Computed values

With PBEsol, we obtain for tetragonal CeCoGe in #129 a unit-cell parameter a of 4.096 angstrom, a c-axis length of 6.563 angstrom, a mass density of 8.194 g/cm3, a mean NN distance of 2.574 angstrom and a minimum interatomic distance of 2.415 angstrom. When CeCoGe (P4/nmm) is measured, a = 4.17, c = 6.865 Å (diffraction). With r2SCAN, we obtain for O-site N (N_{O}) (site 6 of 12) in gamma-copper molybdate (1-in-24 replacement) a unit-cell parameter a of 6.263 angstrom, a unit cell dimension b of 7.974 angstrom, a c-axis length of 9.764 angstrom, an average distance from the impurity site to its closest neighbour of 1.680 angstrom and a change in cell volume per atom of -0.390 %. With r2SCAN, we obtain for monoclinic Sc2CrC2 in #12 a unit-cell parameter a of 10.23 angstrom, a unit cell dimension b of 4.697 angstrom and a c-axis length of 6.231 angstrom. With PBEsol, we obtain for Mn substituting for Hf in HfZrV4 in F-43m (1 in 4) a unit-cell parameter a of 7.189 angstrom, an average bond length at the dopant site (16 nearest neighbors) of 2.965 angstrom and a change in cell volume per atom of -1.936 %. Calculations on monoclinic BaAgAuS2 in #12 with r2SCAN yield a unit-cell parameter a of 6.031 angstrom, a unit cell dimension b of 14.05 angstrom and a c-axis length of 5.515 angstrom. With r2SCAN, we obtain for O-site Cl (Cl_{O}) (4-fold site) in orthorhombic Mg2BiVO6 in #63 (1-in-24 replacement) a unit-cell parameter a of 8.019 angstrom, a unit cell dimension b of 12.19 angstrom, a c-axis length of 5.577 angstrom, an average bond length at the dopant site (4 nearest neighbors) of 2.603 angstrom and a change in cell volume per atom of 2.596 %. Calculations on Sn substituting for As (7-fold site) in Sc3As2 in Pnma (1 in 16) with r2SCAN yield a unit-cell parameter a of 7.160 angstrom, a unit cell dimension b of 3.897 angstrom, a c-axis length of 14.86 angstrom, an average bond length at the dopant site (7 nearest neighbors) of 2.863 angstrom and a change in cell volume per atom of 1.356 %. With r2SCAN, we obtain for orthorhombic Ga4As3Bi in #38 a unit-cell parameter a of 4.124 angstrom, a unit cell dimension b of 8.271 angstrom and a c-axis length of 11.70 angstrom. Calculations on O-site N (N_{O}) (site 1 of 3) in orthorhombic BaPbHf2O6 in #44 (1-in-18 replacement) with PBEsol yield a unit-cell parameter a of 5.843 angstrom, a unit cell dimension b of 8.342 angstrom, a c-axis length of 5.901 angstrom, an average bond length at the dopant site (2 nearest neighbors) of 2.116 angstrom and a change in cell volume per atom of 0.705 %. Calculations on Bi substituting for Zn (site 2 of 3) in Be4CdZn3Te8 in P3m1 (11.1% Bi) with r2SCAN yield a unit-cell parameter a of 4.195 angstrom, a c-axis length of 28.27 angstrom, an average bond length at the dopant site (4 nearest neighbors) of 3.012 angstrom and a change in cell volume per atom of 2.241 %. Calculations on Ti2Sn3Se10 in C2/m with rVV10 yield a unit-cell parameter a of 23.47 angstrom, a unit cell dimension b of 3.783 angstrom, a c-axis length of 9.062 angstrom, a mass density of 5.406 g/cm3, a mean NN distance of 2.661 angstrom and a β (conventional cell) of 108.5 °. With r2SCAN, we obtain for monoclinic YPd4P2 in #12 a unit-cell parameter a of 4.114 angstrom, a unit cell dimension b of 13.10 angstrom and a c-axis length of 4.150 angstrom. With PBEsol, we obtain for orthorhombic Ti12O23Cl in #42 a unit-cell parameter a of 11.34 angstrom, a unit cell dimension b of 12.60 angstrom and a c-axis length of 12.15 angstrom. With PBEsol, we obtain for ZrTiO4 in P2/c a unit-cell parameter a of 4.899 angstrom, a unit cell dimension b of 5.123 angstrom, a c-axis length of 5.044 angstrom, a mass density of 5.380 g/cm3, a mean NN distance of 1.927 angstrom and a β (conventional cell) of 97.92 °. When ZrTiO4 (orthorhombic, Pbcn) is measured, the density is 5.15 g/cm³ (theoretical density from unit cell). With r2SCAN, we obtain for Pd-site Cu (Cu_{Pd}) in tetragonal YPdZnGe2 in #119 (1-in-5 replacement) a unit-cell parameter a of 4.097 angstrom, a c-axis length of 10.65 angstrom, an average bond length at the dopant site (4 nearest neighbors) of 2.452 angstrom and a change in cell volume per atom of -0.557 %. Calculations on orthorhombic In3Ga2PSb4 in #44 with r2SCAN yield a unit-cell parameter a of 4.411 angstrom, a unit cell dimension b of 4.424 angstrom, a c-axis length of 31.38 angstrom, a mass density of 5.434 g/cm3, a mean NN distance of 2.683 angstrom and a minimum interatomic distance of 2.514 angstrom. With r2SCAN, we obtain for Si substituting for In (next to 4 As) in In4AlN2As3 in Cm (1 in 12) a unit-cell parameter a of 6.774 angstrom, a unit cell dimension b of 3.911 angstrom, a c-axis length of 16.27 angstrom, an average bond length at the dopant site (4 nearest neighbors) of 2.341 angstrom and a change in cell volume per atom of -1.617 %. Calculations on tetragonal YRu4Sn6 in #121 with r2SCAN yield a unit-cell parameter a of 6.867 angstrom and a c-axis length of 9.799 angstrom. As measured, it has a = 6.84, c = 9.786 Å. Calculations on chalcopyrite-type BeSiP2 with HSE06 yield a unit-cell parameter a of 5.104 angstrom, a c-axis length of 10.18 angstrom, a mass density of 2.480 g/cm3, a mean NN distance of 2.188 angstrom and a mean interatomic distance between phosphorus and its 4 nearest neighbouring atoms of 2.209 angstrom. With r2SCAN, we obtain for tetragonal SrZn2AlSi in #107 a unit-cell parameter a of 4.290 angstrom, a c-axis length of 10.77 angstrom, a mass density of 4.582 g/cm3, a mean NN distance of 2.688 angstrom and a minimum interatomic distance of 2.520 angstrom. Calculations on orthorhombic TiNbW2Al12 in #47 with r2SCAN yield a unit-cell parameter a of 3.805 angstrom, a unit cell dimension b of 7.621 angstrom and a c-axis length of 8.396 angstrom. Calculations on Mg-site Ag (Ag_{Mg}) in monoclinic MgCd2HgTe4 in #6 (1-in-4 replacement) with r2SCAN yield a unit-cell parameter a of 7.986 angstrom, a unit cell dimension b of 4.617 angstrom, a c-axis length of 7.994 angstrom, an average bond length at the dopant site (4 nearest neighbors) of 2.778 angstrom and a change in cell volume per atom of -0.556 %. Calculations on orthorhombic Mo3ReS6Te2 in #25 with r²SCAN+D3(BJ) yield a unit-cell parameter a of 3.219 angstrom, a unit cell dimension b of 12.94 angstrom and a c-axis length of 5.661 angstrom. With PBEsol, we obtain for Ga-site Sn (Sn_{Ga}) (next to 4 N) in trigonal Ga2AlN2P in #156 (1-in-8 replacement) a unit-cell parameter a of 3.404 angstrom, a c-axis length of 8.499 angstrom, an average bond length at the dopant site (4 nearest neighbors) of 2.155 angstrom and a change in cell volume per atom of 3.413 %.